DFT results

We ran r2SCAN on FeRhO4 (Cmmm) and found that its average volume per atom is 9.6 Å3/atom. When Mn6Fe3Ga (I4_1md) is calculated with r2SCAN, the average volume per atom is 13.4 Å3/atom. When Li8Tc6O25 (P1) is calculated with r2SCAN, the average volume per atom is 12.4 Å3/atom. When Ba2ThS6 (P4_2/nmc) is calculated with PBE, the average volume per atom is 27.5 Å3/atom. As measured, Ba2ThS6 (P42/nmc) has a volume of 26.68 Å³/atom (100 K, diffraction).